DFT results

PET-OMAD-S+D3(BJ) (machine-learned potential) predicts that AgFSeSr (P4/nmm) has a volume of 19 Å³ per atom.
GGA-PBEsol gives HfO6SiSn (P2) a volume of 20 Å³ per atom.
GGA-PBEsol predicts that Ti2PdZn (P4/mmm) has a volume of 15 Å³ per atom.
PBE+D3(BJ) gives ordered HgSe0.5Te0.5 (Pmc2_1) a volume of 33 Å³ per atom.
PBE+D3(BJ) predicts that cubic spinel zinc indium sulfide has a volume of 22 Å³ per atom. Measurements on ZnIn2S4 (Fd-3m) find a volume of 21.21 Å³/atom (diffraction).
r²SCAN gives ordered Sr0.5Ca0.5Te (P4/mmm) a volume of 35 Å³ per atom.
PET-OMat-S (machine-learned potential) gives ordered NiGe0.5Si0.5 (P2_1) a volume of 12 Å³ per atom.
r²SCAN gives Cu2NbTi (P4mm) a volume of 15 Å³ per atom.
MACE-MPA-0 (machine-learned potential) gives GaSc3O6 (R3) a volume of 11 Å³ per atom.
GGA-PBE predicts that BaSi2 (barium disilicide) (P4_332) has a volume of 26 Å³ per atom. Experimentally, BaSi2 (P-3m1) has a volume of 25.20 Å³/atom (diffraction).
SevenNet-l3i5+D3(BJ) (machine-learned potential) gives B20 cobalt monogermanide (P2_13) a volume of 12 Å³ per atom.
GGA-PBEsol gives H4Mg2MoO10W (P1) a volume of 12 Å³ per atom.